Mn2VO5 (C2/m) | r2SCAN+U | ΔHf: -2.21 eV/atom
MnFe2Sn3 (Cmmm) | r2SCAN | ρ: 7.74 g/cc | E_hull (compound itself excluded from the hull): 40 meV/atom | cohesive energy Ec: 3.70 eV/atom | DOS(EF): 0.62 per eV per atom
CuV2(PO4)3 (C2) | r2SCAN+U | volume per atom: 12.3 Å^3/atom
Ti2GeSi3 (Pmmn) | r2SCAN | ΔHf: -0.50 eV/atom
Y2CuSn6 (Cmmm) | r2SCAN | calculated band gap: 0.00 eV
Zr3S (Cmcm) | r2SCAN | ratio of the second-largest to the largest principal plasma energy: 0.98 | solar-weighted absorptance of a planar surface: 42 % | light transmittance τv of a layer of thickness 10 nm under daylight illumination: 21 % | localised surface plasmon Q factor (−ε1/ε2) for 633 nm light: 0.00 | reflectivity at 633 nm: 56 % | polarization contrast in reflectance at 633 nm: 12 points
LiTaO3 (Pnma) | r2SCAN | volume per atom: 10.1 Å^3/atom [experiment: LiTaO3 (R3c): volume 10.56 Å³/atom (diffraction)]
CdZn3Se4 (Pmn2_1) | derived from AMSET without the carriers' screening of phonons (r2SCAN's bands fitted to HSE06's, with spin-orbit coupling), and from the phonons' Boltzmann equation (r2SCAN) | figure of merit zT at 600 K and optimal hole doping, with κl scaled from its 300 K value: 0.115
BaBi2O4 (401) surface (C2/m) | r2SCAN | specific surface energy: 0.15 J/m^2
Ti2AlN (P6_3/mmc) | r2SCAN | r2SCAN electron-phonon resistivity at room temperature in the lowest-resistivity direction, including any SOC correction: 15.91 micro-ohm cm | electron–phonon resistivity ρe-ph at room temperature times mass density: 77.9 μΩ cm g/cm³
LiMnTiO4 (Imma) | r2SCAN+U | ρ: 3.89 g/cc | E_hull (compound itself excluded from the hull): 22 meV/atom
CaGa2O4 (P2_1) | r2SCAN+rVV10 | ρ: 4.39 g/cc | E_hull (compound itself excluded from the hull): 46 meV/atom | cohesive energy Ec: 5.26 eV/atom
Rb2WO4 (C2/m), temperature: 900, carriers: electrons, doping: 19 | r2SCAN | second-best-axis μn at 900 K computed with AMSET: 2 cm²/Vs | relative contribution of polar optical phonons to electron scattering in the pure crystal at 900 K: 99 % | inverse electron lifetime due to polar phonons in the impurity-free crystal at 900 K: 1252.6 per ps | μe (n = 10¹⁹ cm⁻³, 900 K, AMSET): 2 cm²/Vs | n-type electrical conductivity from AMSET at a carrier density of 10¹⁹ cm⁻³ and T = 900 K: 3 S/cm | maximum n-type power factor along the best axis at 900 K (AMSET): 1.1 μW/(cm K²)
InSbSe4 (P2/m) | optB86b-vdW | ΔHf: -0.23 eV/atom
BaSr2AlO4F (I4/mcm) | HSE06 | calculated band gap: 6.12 eV
K2NiF4-type Ba2ZrS4 | r2SCAN | electronic dielectric permittivity εel (r2SCAN meta-GGA): 6.34